First-principles data

VCsI6 (No. 12) was studied in DFT-r2SCAN (remark: doubtful: it relaxed to a cell whose proportions differ from the given one's by over 8%), where its magnetic moment equals 0.3 Bohr magnetons per atom. RhPtB2 (No. 119) (at 1.5 GPa) was studied in DFT-HSE06, where its volume equals 13 Å³/atom. Within PBEsol+U, LiScO2 (No. 166) is found to have a volume of 12 Å³/atom. Within M08-HX, In2S3 (No. 12) is found to have a calculated VBM–CBM gap of 4.3 eV. Experiment gives In2S3 (I41/amd) a band gap of 2.12 eV (powder, optical characterisation). Within DFT (LDA), Sn2ZnLa3 (No. 123) is found to have a formation enthalpy of -0.6 eV atom⁻¹. Within DFT-PBEsol, Bi2O2Se (No. 139) (+1% uniaxial strain along [100]) (remark: without LO-TO splitting) is found to have a highest optical phonon frequency at Γ of 428 cm-1. VW (Fd-3m) (-0.75% biaxial strain in the (111) plane) was studied in DFT-HSE06, where its near-Fermi-level density of states (DOS, window half-width ≈ 0.2 eV) equals 0.726 states/eV per atom, its ⟨vF⟩ equals 6.175 10⁵ m/s, its strain energy equals -1.799 meV/atom and its average in-plane stress (tensile positive) equals 2.123 GPa. Within DFT-HSE06, tetragonal InTe (No. 140) is found to have a formation enthalpy of -0.4 eV atom⁻¹. Measurements on it find a formation enthalpy of -17.2 kcal/mol, or -0.373 eV/atom (298 K). Ni3RuY4 (No. 123) was studied in r2SCAN+rVV10, where its formation enthalpy equals -0.3 eV atom⁻¹. Within HISS+SOC, Mg2AuCu (P4/mmm) is found to have a near-Fermi-level density of states (DOS, window half-width ≈ 0.2 eV) of 0.238 states/eV per atom and a ⟨vF⟩ of 12.74 10⁵ m/s. InNbTa (No. 107) was studied in PET-OMat-S (machine-learned potential), where its compression modulus equals 136 GPa. PdIrHf2 (No. 139) was studied in DFT-r2SCAN, where its volume equals 18 Å³/atom. MnFe7 (Fm-3m) was studied in DFT-PBEsol (remark: doubtful), where its highest spin magnetic moment among all atomic sites equals 2.200 μB. Within DFT-HSE06, Sn2Ni3Cu3 (No. 69) is found to have a near-Fermi-level density of states (DOS, window half-width ≈ 0.4 eV) of 0.364 states/eV per atom and a largest normal-mode wavenumber at the simulation cell's Brillouin-zone center of 237.8 cm-1. Within DFT-HSE06, Au2MgSc (No. 123) is found to have a near-Fermi-level density of states (DOS, window half-width ≈ 0.2 eV) of 0.396 states/eV per atom, an isotropic shear modulus μ (Hill approximation) of 37.26 GPa, an E_VRH of 98.10 GPa, a single-crystal elastic constant C11 of 120.2 GPa, a single-crystal elastic constant C12 of 73.25 GPa and a single-crystal elastic constant C13 of 73.19 GPa. Nb3RuCN2 (Immm) was studied in DFT-r2SCAN, where its formation enthalpy equals -0.7 eV atom⁻¹. Within DFT (LDA), chalcopyrite MgSiAs2 (I-42d) is found to have a volume of 23 Å³/atom. Within PET-MAD-S 1.6 (machine-learned potential), Ca2HgSSe2 (Cmc21) is found to have a minimum optical phonon frequency ω_min at the Γ point (imaginary modes negative) of 33.53 cm-1. Within DFT (LDA), AlInN2 (No. 156) (+1.6% uniaxial strain along [1-100], other dimensions held) is found to have a calculated VBM–CBM gap of 0.9 eV. Experiment gives Al0.5In0.5N (alloy, wurtzite, P63mc) an optical gap of 2.56 eV (film, sputtered on sapphire, degenerate n-type 10^20-10^21 cm-3, Burstein-Moss shifted). Within WC, L12 Pd3Fe is found to have a magnetic moment of 1.1 Bohr magnetons per atom. As measured, it has a saturation moment per atom of 1 μB (Cu3Au type, approximate value). LiH2N (No. 113) was studied in DFT (LDA), where its formation enthalpy equals -0.7 eV atom⁻¹. As measured, LiH2N (I-4) has a formation enthalpy of -179.5 kJ/mol (single crystal, 298 K). GaIn3Te2SeS (No. 8) (+2.25% shear strain between [001] and [010]) was studied in r2SCAN+D3(BJ), where its calculated minimum vertical band gap equals 0.878 eV. Within SevenNet-l3i5 (machine-learned potential), AlGa4AgSe8 (No. 111) is found to have a formation enthalpy of -0.6 eV atom⁻¹. MgY3O (Pmmm) was studied in r2SCAN+D3(BJ), where its formation enthalpy equals -1.3 eV atom⁻¹. Within DSH, Al4GeO8 (No. 12) (-1% uniaxial strain along [100]) is found to have a calculated minimum vertical band gap of 8.091 eV. Within WC, In2S2Te (I41md) (remark: doubtful) is found to have a harmonic mean of the directional hole effective masses of 2.245 m_e. Within DFT-r2SCAN, Pd (No. 166) is found to have a volume of 15 Å³/atom. In the lab, Pd (Fm-3m) shows a volume of 14.71 Å³/atom (diffraction). Within HSE12, Fe6SiGe2 (No. 189) (remark: doubtful: it relaxed to a cell whose proportions differ from the given one's by over 8%) is found to have a calculated VBM–CBM gap of 0.0 eV. Within DFT-r2SCAN, TiTaCd2 (P4/mmm) is found to have a near-Fermi-level density of states (DOS, window half-width ≈ 0.2 eV) of 0.637 states/eV per atom, a ⟨vF⟩ of 4.752 10⁵ m/s, a degree of spin polarisation around EF of 1.32 % and a highest spin magnetic moment among all atomic sites of 1.108 μB. Within r2SCAN+D4, NaH3N3C3O3Cl (No. 160) (-2.25% biaxial strain in the (0001) plane) is found to have a volume of 13 Å³/atom. NbZnLaCaO6 (No. 1) was studied in DFT (LDA) (remark: doubtful: it includes the strain energy of another functional's geometry), where its formation enthalpy equals -3.1 eV atom⁻¹. Within WC, LiKSe (No. 187) is found to have a minimum optical phonon frequency ω_min at the Γ point (imaginary modes negative) of 104.9 cm-1.